Calculated properties

| Crystal | Symmetry | System | observed | Theory | Remark | Result |
|---|---|---|---|---|---|---|
| Zn3SSe2(100) surface | Cmc21 | t_film = 11.7 Å | - | rSCAN | - | ionization potential (IP) 6.2 eV |
| WMo3S5Se3 | Cm | neutral Se-on-S antisite defect (SeS) (site 4 of 5), 24-site supercell | - | HSE06@PBE | - | calculated widest DOS gap near the Fermi level EF 1.214 eV; calculated E_gap (HOMO-LUMO) 1.214 eV |
| BaSrF4 | R-3m | (11-20) surface, 4.3 Å film | - | revTPSS | - | EA 0.9 eV |
| diamond-cubic Ge(111) surface | Fd-3m | film thickness: 10.0 Å, termination: H | - | GGA-PBE | - | ionization potential (IP) 4.5 eV |
| CsI(110) surface | Fm-3m | t_film = 16.7 Å | CsI (Pm-3m): electron affinity = 0.1 eV | r²SCAN | - | EA 1.3 eV |
| Pt2Sn3(0001) surface | P63/mmc | t_film = 6.5 Å | - | GGA-PBEsol | - | workfunction 3.9 eV |
| MoReS3Se | P3m1 | Sb on the Se site (SbSe), 1 in every 4 substituted | - | MACE-MPA-0 (machine-learned potential) | doubtful: it includes the strain energy of another functional's geometry | substitutional energy 0.0 eV |
| Sr3HfTi2O9 | P-3m1 | - | - | GGA-PBE | - | electron effective mass 0.65 mₑ |
| ScYN2(110) surface | P4/mmm | t_film = 11.7 Å | - | PET-OMat-S (machine-learned potential) | - | surface energy per unit area 0.9 J/m² |
| AgP2VSe6 | C2 | two-dimensional (2D) nanosheet, 1L | - | rev-vdW-DF2 | - | maximum local spin moment 1.874 Bohr magnetons |
| Hg3S2Te | P3m1 | - | - | LDA | - | V/N 27 Å³/atom |
| Ga2CS(11-20) surface | R3m | t_film = 7.0 Å | - | GGA-PBE | - | ionization potential (IP) 5.2 eV |
| 3R-MoSe2 | R3m | sheet, 3 layers | MoSe2 (3-layer polytype, R3m): optical gap = 1.51 eV (nanostructure, 2 layers, photoluminescence) | HSE06@PBE | - | calculated bandgap 1.4 eV |
| PtGeSb2Te5 | P3m1 | Ga on the Ge site (GaGe), 1 in every 4 substituted | - | rev-vdW-DF2 | - | cell parameter a 4.165 angstrom; lattice parameter c 16.91 angstrom; mean dopant-site bond length (CN = 6) 3.007 angstrom; relative change in mean atomic volume 0.190 % |
| PbBi | P4/mmm | (110) surface, 5.0 Å film | - | GGA-PBEsol | - | workfunction 3.5 eV |
| Li2TaNbO6 | R3 | - | - | HSE06@PBE | - | calculated bandgap 5.5 eV |
| kesterite-type Cu2ZnSnS4 | - | neutral Zn-on-Sn antisite defect (ZnSn), 32-atom supercell, referenced to the pure elements | - | GGA-PBE | doubtful: it includes the strain energy of another functional's geometry | energy of formation -0.3 eV |
| AlB2P2Sb(11-20) surface | P3m1 | t_film = 5.4 Å | - | GGA-PBE | doubtful: the gap is so narrow that the bands may be crossed or inverted | calculated min. direct gap 0.017 eV |
| Co2AlSi2 | P-3m1 | Fe on the Al site (FeAl), 1 in every 6 substituted | - | PET-OMat-S (machine-learned potential) | - | substitutional energy 1.0 eV |
| VMnAlC | P-6m2 | - | - | RPBE | - | mean density of states in a window of roughly ±0.4 eV centred on EF 0.722 states/eV per atom; spin polarization near the Fermi level 4.47 %; maximum local spin moment 1.337 Bohr magnetons |
| PdNiGeSi | Pmn21 | - | - | GGA-PBE | without LO-TO splitting | maximum zone-center phonon frequency (no LO-TO splitting) 328 cm-1 |
| AlGaO3 | R3c | Si on the Al site (SiAl), dopant: Si, 12.5% | - | r²SCAN | - | cell parameter a 4.893 angstrom; lattice parameter c 13.18 angstrom; mean dopant-site bond length (CN = 6) 1.824 angstrom; relative change in mean atomic volume 0.779 % |
| In3GaSe4 | Pm | two-dimensional (2D) nanosheet, 1L | - | revPBE+D3(BJ) | - | calculated min. direct gap 1.765 eV |
| GaS | R-3m | neutral Ga monovacancy (VGa), (0001) biaxial strain ε = +2.4%, 64-atom cell, S-rich limit | - | LDA | doubtful: it includes the strain energy of another functional's geometry | energy of formation 1.1 eV |